Simulation summary

Formula; Symmetry; System; Functional; Theoretical smallest direct gap [eV]; lab value
rock-salt CaS; Fm-3m; -1% uniaxial strain along [001]; PBE0@PBE; 5.080; unstrained CaS (NaCl type, Fm-3m): smallest direct gap 5.34 eV (single crystal, 2 K, direct gap at X point)
alpha-aluminium hydride; -; (10-10) plane strained biaxially by +2%; GW (G₀W₀@PBE); 4.382; unstrained AlH3 (R-3c): optical gap 3.72 eV (powder, UV-vis diffuse reflectance absorption edge)
zinc blende aluminium antimonide; -; -3% axial strain in the [110] direction; rSCAN; 1.834; unstrained AlSb (F-43m): smallest direct gap 2.22 eV (300 K, optical)
AlGaN3Sc; P3m1; -; r2SCAN; 2.523; -
α-Ga2O3; R-3c; at 6 GPa; PBEsol; 3.217; Ga2O3 (α (corundum), R-3c) at ambient pressure: smallest direct gap 5.3 eV
zinc blende ZnO; -; -; PBEsol; 0.617; band gap 3.27 eV (zinc blende)
periclase (magnesia); -; under an applied pressure of 3 GPa; HSE06@PBE; 6.663; MgO (NaCl type, Fm-3m) at ambient pressure: band gap 8.0 eV
Si2N2O (disilicon dinitride oxide); Cmc2_1; -; GLLB-SC; 8.027; -
halite (table salt); -; under an applied pressure of 6 GPa; GW (G₀W₀@PBE); 8.756; NaCl (Fm-3m) at ambient pressure: band gap 8.6 eV (298 K)
HgNa2O2; I4/mmm; -; HSE06@PBE; 3.183; -
F6K2NaRh; Fm-3m; -; r2SCAN; 2.612; -
NaYS2 (sodium yttrium sulfide); R-3m; under an applied pressure of 1 GPa; SCAN; 3.520; -
Ge3Si; P-4m2; -; PBE0; 1.824; -
ZrO2 (zirconium oxide); P4_2/nmc; +3% axial strain in the [110] direction; HSE06@PBE; 5.916; ZrO2 (tetragonal, P42/nmc): smallest direct gap 5.87 eV (film, nanostructure, 5 nm layers in Al2O3 nanolaminate, Al2O3 absorption subtracted, optical transmission and reflection)
Al3InSb4; R3m; -; B3LYP; 1.819; -
cubic boron monoarsenide; -; (001) plane strained biaxially by -1.2%; GFN1-xTB (tight binding); 3.444; unstrained BAs (zinc blende, F-43m): smallest direct gap 4.12 eV (300 K, spectroscopic ellipsometry)